DFT results

K2PbO3 [Cmc21]; GGA-PBEsol; volume 18 A^3/atom; vs expt.: K2PbO3 (P63/mcm): volume = 15.87 Å³/atom (diffraction)
monoclinic YScAl2N4 (yttrium scandium aluminum nitride) [No. 12], +2.4% biaxial strain parallel to (010); r²SCAN; longest N–neighbour distance in the first coordination sphere 2.617 Å; lattice strain perpendicular to the (010) planes -1.049 %
monoclinic AlO7Si2Y [No. 5]; r2SCAN+rVV10; formation energy per atom -3.4 eV/atom
cubic sodium zinc antimonide [No. 216]; r²SCAN; reciprocal of the direction-averaged inverse hole effective mass 0.093 m₀
tetragonal Ta-Re compound Ta5Re [No. 123]; SevenNet-l3i5 (machine-learned potential); VRH shear modulus G 24.73 GPa; Hill-averaged Young's modulus 71.51 GPa; elastic modulus C11 273.6 GPa; elastic modulus C12 204.2 GPa; elastic modulus C13 185.9 GPa; elastic modulus C33 271.3 GPa
tetragonal GeK2MgS4 [No. 121]; HSE (remark: doubtful: it includes the strain energy of another functional's geometry); formation energy per atom -1.1 eV/atom
tetragonal LiBaAlSb2 (lithium barium aluminum antimonide) [No. 119]; GGA-PBEsol (remark: without LO-TO splitting); top zone-centre optical mode 340 1/cm
Rb3I2Cl [Cmcm]; HSE; highest phonon frequency at q = 0 for the cell used in the calculation 99.79 1/cm; enthalpy of mixing ΔH_mix from the P63/mmc end members RbI and RbCl 19.76 meV atom⁻¹
scheelite lutetium orthoniobate [No. 88]; r²SCAN (remark: doubtful: two programs disagree under PBEsol); formation energy per atom -3.5 eV/atom
trigonal CGe2Si2Sn [No. 156]; SevenNet-0 (machine-learned potential); volume 20 A^3/atom
L10 CoPt [P4/mmm], +2.4% uniaxial strain along [110], other dimensions held; r²SCAN (remark: without LO-TO splitting); top zone-centre optical mode 197 1/cm
NbPdS2 [P-6m2]; GGA-PBEsol; mean density of states in a window of roughly ±0.2 eV centred on EF 0.479 states/eV per atom; avg. Fermi velocity vF 3.673 10⁵ m/s; VRH shear modulus G 50.94 GPa; Hill-averaged Young's modulus 134.6 GPa; elastic modulus C11 172.7 GPa; elastic modulus C12 56.13 GPa
cubic Ge5N8Sn [No. 216], +1.6% biaxial strain parallel to (001); PET-MAD-S 1.6 (machine-learned potential); average lattice thermal conductivity at 300 K 24.34 W m⁻¹ K⁻¹; lattice thermal conductivity perpendicular to the c axis at 300 K 23.53 W m⁻¹ K⁻¹; c-axis lattice thermal conductivity at 300 K 25.97 W m⁻¹ K⁻¹; isotropic average of the lattice thermal conductivity tensor at 300 K in the absence of isotopic disorder 25.30 W m⁻¹ K⁻¹
spinel nickel orthogermanate; PBEsol+DMFT; maximum PM-phase persistent d-shell moment 1.874 μB; largest instantaneous d-electron local moment 1.907 μB
cubic As3Ga4N [No. 215]; PET-OMat-S (machine-learned potential); volume 20 A^3/atom
tetragonal Pt-Pd-In compound PtPd2In3 [No. 123]; r²SCAN; mean density of states in a window of roughly ±0.2 eV centred on EF 0.332 states/eV per atom; Drude ħω_p (rms average over x, y and z) 7.305 eV; free-carrier plasma energy in the ab plane 7.507 eV; c-axis unscreened plasma energy 6.883 eV; product of resistivity and electron mean free path, averaged over directions 10.12 10⁻¹⁶ Ω m²; in-plane ρ0 × λ (⊥ c) 9.561 10⁻¹⁶ Ω m²
rhombohedral Hf2ZnN (hafnium zinc nitride) [No. 166]; r²SCAN; mean density of states in a window of roughly ±0.2 eV centred on EF 0.349 states/eV per atom; avg. Fermi velocity vF 4.962 10⁵ m/s
trigonal Zr3TiIn2C2 (zirconium titanium indium carbide) [No. 156]; GGA-PBEsol; formation energy per atom -0.8 eV/atom
Pd2CuSn4 [R-3m], -0.8% biaxial strain in the (10-10) plane; HSE; calculated energy band gap 0.0 eV
monoclinic diindium sulfide [No. 12]; HSEsol; calculated energy band gap 0.0 eV
monoclinic Zn5Ge (zinc germanide) [No. 12]; PET-OMat-S (machine-learned potential) (remark: without LO-TO splitting); top zone-centre optical mode 181 1/cm
MnRhPtAl [F-43m]; r2SCAN-L; mean density of states in a window of roughly ±0.2 eV centred on EF 0.385 states/eV per atom; avg. Fermi velocity vF 5.500 10⁵ m/s; spin polarization near EF 9.30 %; highest spin moment of any atom 3.856 μB
InGaPSb [P3m1], -2% biaxial strain in the (0001) plane; MGGAC; mean density of states in a window of roughly ±0.2 eV centred on EF 0.067 states/eV per atom
tetragonal LiZn2AlSe4 (lithium zinc aluminum selenide) [No. 121]; HSE; softest optical mode frequency at q = 0 (negative if unstable) 78.54 1/cm
monoclinic Zr2NiS4 (zirconium nickel sulfide) [No. 8]; N12; volume 19 A^3/atom
CoPO4 [C2/m]; r2SCAN+D3(BJ); highest phonon frequency at q = 0 for the cell used in the calculation 805.5 1/cm
orthorhombic Au-Sn compound AuSn [No. 63]; r2SCAN-L (remark: doubtful: it includes the strain energy of another functional's geometry); relative energy vs. the P63/mmc polymorph 28.61 meV atom⁻¹
monoclinic Ca-Li-Ga compound Ca2Li3Ga [No. 8]; r2SCAN+SOC (remark: doubtful: it includes the strain energy of another functional's geometry); formation energy per atom -0.2 eV/atom
Mg2Ge3S3Se2 [R-3m]; r²SCAN; formation energy per atom -0.7 eV/atom
tetragonal Br2Cl4Cs2Mn [No. 139]; PET-OMat-S (machine-learned potential); elastic modulus C44 4.63 GPa; νH 0.284; speed of sound (longitudinal, polycrystalline) 2.087 km s⁻¹; polycrystalline shear wave velocity 1.146 km s⁻¹; ΘD (elastic) 117.6 K
tetragonal Na2HgSnSe4 (sodium mercury tin selenide) [No. 82]; N12; electron effective mass m* 0.21 m₀
rhombohedral Li2AgBiCl6 (lithium silver bismuth chloride) [No. 146]; GGA-PBEsol; calculated energy band gap 2.9 eV